Crystal; Space group; Theory; Volume [Å^3/atom]; measured
BaRaI3; Cmc2_1; r2SCAN+rVV10; 46.5; -
PtSrP; P-6m2; DFT (r2SCAN); 22.0; -
LuTe; P-6m2; DFT (r2SCAN); 27.6; LuTe (Fm-3m): volume 26.48 Å³/atom (diffraction)
Al3PtCo3Fe; R-3m; DFT (r2SCAN); 12.3; -
SnRb4O3; P-1; DFT-PBE; 27.4; -
ZnRaSbAs; P4/nmm; DFT (r2SCAN); 29.0; -
Ni7Rh8Al; P-42m; DFT (r2SCAN); 12.5; -
KMnHO; Cmce; r2SCAN+rVV10; 15.2; -
Li3RbBr4; Cmc2_1; r2SCAN+rVV10; 28.5; -
BiTlO2; P2_1/m; DFT (r2SCAN); 21.3; -
MnBF6; P2_1; r2SCAN+U+rVV10; 11.1; -
NaSrVO4; P3; r2SCAN+U; 14.2; -
Mn3K2O4; Fddd; DFT (r2SCAN); 14.5; -
SiO2; I-42d; r2SCAN0; 14.9; SiO2 (P3221): volume 12.55 Å³/atom (diffraction)
RbPbY4Te4; R-3m; DFT (r2SCAN); 33.0; -
Cs2SbCl6; I4_1/amd; HSEsol; 31.8; -
EuCo2As2; I4/mmm; DFT (r2SCAN); 16.8; -
NaGa3P2S2; P-4m2; DFT (r2SCAN); 21.9; -
AuNaCs2Br6; I4/mmm; HSEsol; 34.6; -
BaMn(CO3)F2; P63/m; DFT (r2SCAN); 12.8; volume 12.95 Å³/atom (diffraction)
La3BaPS4; Cmc2_1; DFT-PBE; 29.3; -
NbAlLi2O5; P4/nmm; r2SCAN+D4; 10.8; -
AmRu2P2; I4/mmm; DFT (r2SCAN); 17.0; -
V3Sr4O10; I4/mmm; DFT (r2SCAN); 12.1; -